Calculated properties

LiNdSeS (R3m) | DFT-r2SCAN | rigidity modulus: 19 GPa | Young's modulus: 49 GPa
Ca2RhH5 (I4mm) | DFT-r2SCAN | ΔH_f: -0.68 eV per atom
ThFeP (I41md) | DFT-r2SCAN | cell volume per atom: 18.8 Å³ per atom
4H-SnS2 (P63mc) | r²SCAN+rVV10 | net magnetization: 0.00 μ_B/atom
Sc2Ni2Si (Cmce) | DFT-r2SCAN | net magnetization: 0.00 μ_B/atom
RhPtSi (Pnma), without spin polarization | DFT-r2SCAN | cell volume per atom: 13.8 Å³ per atom
Ta2Co5Ir (P4/mmm) | DFT-r2SCAN | magnetocrystalline anisotropy field from self-consistent r2SCAN calculations: 9.8 T | self-consistent magnetic hardness factor κ at the r2SCAN level: 3.36 | upper bound on (BH)_max from self-consistent r2SCAN: 37 kJ/m³ | magnetic polarization (J = μ_0M) from r2SCAN: 0.43 T
ScNiAl (Cmcm) | DFT-r2SCAN | ΔH_f: -0.63 eV per atom
HgSe (mercury(II) selenide) (C2/c) | optB86b-vdW | crystallographic density D_x: 8.62 g cm⁻³ [experiment: HgSe (tiemannite, F-43m): density = 8.239 g/cm³ (calculated from X-ray cell)]
BaAg2Hg2O4 (P4/nbm) | r²SCAN+rVV10 | crystallographic density D_x: 8.45 g cm⁻³ | energy of cohesion: 3.36 eV per atom
K2CoPd2S4 (Fmmm) | DFT-r2SCAN | net magnetization: 0.00 μ_B/atom
UCoGa5 (P4/mmm) | DFT-PBE | net magnetization: 0.00 μ_B/atom
BaMg2P2 (P-3m1) | DFT-r2SCAN | cell volume per atom: 25.1 Å³ per atom
Li2InAlSe4 (Pc) | r²SCAN+rVV10 | net magnetization: 0.00 μ_B/atom
MgZn2W3O12 (R3m) | DFT-PBE | cell volume per atom: 26.6 Å³ per atom
Ca3SbCl3 (Pm-3m) | r²SCAN+rVV10 | calculated minimum direct band gap: 2.11 eV
Ca2HgWO6 (P21/c) | DFT-r2SCAN | calculated electronic band gap: 2.16 eV
NaYO2 (sodium yttrium oxide) (R3m) | DFT-HSE06 | calculated minimum direct band gap: 5.58 eV | crystallographic density D_x: 4.28 g cm⁻³ | energy relative to competing phases: 34 meV per atom
AgPdF6 (P-1) | DFT-r2SCAN | crystallographic density D_x: 5.13 g cm⁻³ | energy relative to competing phases: -55 meV per atom | energy of cohesion: 2.95 eV per atom
RhPd7 (Fm-3m) | DFT-PBE | cell volume per atom: 15.2 Å³ per atom
CdGa2S4 (cadmium gallium sulfide) (P-42m) | HSEsol | ΔH_f: -0.80 eV per atom
LiTl2ScCl6 (Fm-3m) | DD-r²SCANH with spin-orbit coupling | excess of the smallest direct bandgap over the fundamental bandgap at the DD-r2SCANH level: 0.00 eV
Rb2HfBr6 (Fm-3m) | DFT-PBE | calculated minimum direct band gap: 3.24 eV
Mg5NiMnO8 (Immm) | r²SCAN+rVV10 | net magnetization: 0.00 μ_B/atom
Li2CoOS (P4/mmm) | DFT-r2SCAN | cell volume per atom: 11.2 Å³ per atom
RbKCl (P4/nmm), compare: mixture | BEEF-vdW | DFT formation energy E_form (BEEF-vdW): -1.368 eV per atom | BEEF-vdW ensemble spread in E_form: 0.115 eV per atom | uncertainty in the energy above the competing-phase mixture: 9 meV per atom | ensemble probability of stability against decomposition into its competing phases: 0.0 %
KFe4AsTe3 (Amm2) | r²SCAN+rVV10 | net magnetization: 0.00 μ_B/atom
CsK2Ag3Sb2 (R-3m) | r²SCAN+rVV10 | ΔH_f: -0.42 eV per atom
KNO3 (nitrate of potash) (R3m) | DFT-r2SCAN | cell volume per atom: 15.1 Å³ per atom [experiment: volume = 15.53 Å³/atom (298 K, diffraction)]
Cs2NiPdF6 (R3m) | r²SCAN+U | crystallographic density D_x: 5.35 g cm⁻³ | energy relative to competing phases: 5 meV per atom
Mn2Fe2NiIr3 (P4mm) | DFT-r2SCAN | cell volume per atom: 13.3 Å³ per atom
Mg2Cr(PO4)2 (P-1) | r²SCAN+U | crystallographic density D_x: 3.00 g cm⁻³ | energy relative to competing phases: 32 meV per atom